DFT results

Sn2Cu in I4/mcm was studied in PET-OMat-S (machine-learned potential), where its enthalpy of formation equals 0.01 eV per atom. ordered ZnIn0.5Ga0.5 in P4/mmm was studied in rVV10 (remark: doubtful: it relaxed to a cell whose proportions differ from the given one's by over 8%), where its enthalpy of formation equals 0.09 eV per atom. Within r2SCAN, MgGeP2O8 in C2/m (-2% uniaxial strain parallel to [001]) is found to have a total (electronic + ionic) dielectric constant of 8.0. Rb2PbCl6 in Fm-3m was studied in r2SCAN+SOC, where its theoretical minimum direct band gap equals 1.597 eV. Within HSE06, CsScO2 in P4/nmm (using the RbScO2 cell parameters) is found to have a theoretical energy band gap of 4.87 eV. Within HISS, TiNbGa2As2 in P4mm is found to have a lowest optical phonon frequency at Γ (imaginary shown as negative) of 82.80 1/cm. ordered Sr0.5Ca1.5AuSb in P-4m2 was studied in HSE06, where its theoretical energy band gap equals 0.40 eV. Within SevenNet-l3i5 (machine-learned potential), La2GaFeO6 in R-3 (remark: not the ground state; without LO-TO splitting) is found to have a highest phonon wavenumber at q = 0 (without LO–TO splitting) of 633 1/cm. MgGa2GeN4 in I-42m (-1.5% uniaxial strain along [001]) was studied in HSE06, where its lattice parameter along the a axis equals 4.598 Å, its length of lattice vector c equals 8.676 Å, its mass density equals 5.295 g/cm3, its mean nearest-neighbor separation equals 1.908 Å, its distance from magnesium to the closest atom in its first coordination shell equals 2.060 Å and its d_max from Mg to its first coordination shell equals 2.060 Å. Within PET-OMat-S+D3(BJ) (machine-learned potential), NaMgSb in P4/nmm is found to have a volume of 26.2 A^3/atom. When NaMgSb (P4/nmm) is measured, the volume is 27.57 Å³/atom (diffraction). Within GFN1-xTB (tight binding), cubic TiS2 in Fd-3m (remark: without LO-TO splitting) is found to have a highest phonon wavenumber at q = 0 (without LO–TO splitting) of 334 1/cm. LaZnGa2 in R-3m was studied in PBEsol, where its lowest optical phonon frequency at Γ (imaginary shown as negative) equals 78.57 1/cm, its 300 K lattice-scattering resistivity in the basal plane equals 25.66 uOhm cm, its phonon resistivity ρph parallel to c at T = 300 K equals 31.57 uOhm cm, its total EPC strength λ equals 0.388 and its mean free path of electrons at 300 K equals 7.690 nm. Within r2SCAN+D3(BJ), Zr2TiS2Se4 in P-3m1 is found to have a volume of 23.3 A^3/atom. Cu2Sc2SO3 in Cm was studied in r2SCAN (remark: without LO-TO splitting), where its highest phonon wavenumber at q = 0 (without LO–TO splitting) equals 626 1/cm. Ti4WV3C4 in R3m was studied in AM05 (remark: doubtful: it includes the strain energy of another functional's geometry), where its enthalpy of formation equals -0.48 eV per atom. ScNi6P4 in P-6m2 was studied in rVV10, where its volume equals 12.3 A^3/atom. Within PBEsol, Li2MgZnH6 in R3 (at 6 GPa) (remark: without LO-TO splitting) is found to have a highest phonon wavenumber at q = 0 (without LO–TO splitting) of 1532 1/cm. B-Ta2O5 in C2/c (-1.5% biaxial strain in the (001) plane, other dimensions held) was studied in r2SCAN, where its energy difference ΔE with respect to the unstrained lattice equals 6.466 meV/atom and its average in-plane normal stress (+ tensile, − compressive) equals -5.932 GPa. Within HSE06, CaCdGe in P4/nmm (on the lattice of CaMgGe) is found to have a theoretical energy band gap of 0.00 eV. Within r2SCAN+SOC, MgLaAgAu in R3m is found to have a DOS within ~0.2 eV of EF of 0.659 states/eV per atom and a Fermi-surface average of vF of 4.998 10⁵ m/s. BaFeO3 in Pm-3m (-0.75% biaxial strain in the (001) plane) was studied in HSE06, where its magnetic moment equals 0.80 μ_B/atom. In experiments on unstrained BaFeO3 (cubic perovskite, Pm-3m), the saturation moment per atom is 0.7 μB (powder, in a saturating field, magnetisation). ordered Zn0.5Cd0.5Se in Pmc21 was studied in PBEsol, where its enthalpy of formation equals -0.61 eV per atom. Within PBEsol, LaZrPd2Sb2 in P-3m1 (remark: without LO-TO splitting) is found to have a highest phonon wavenumber at q = 0 (without LO–TO splitting) of 183 1/cm. Zr3Ti2NbN6 in P3m1 was studied in PBEsol+DMFT, where its largest local d moment surviving at long times in the paramagnet equals 0.081 μ_B, its max. d-shell μ_inst equals 1.604 μ_B and its ratio of the quasiparticle effective mass to the band mass equals 1.098.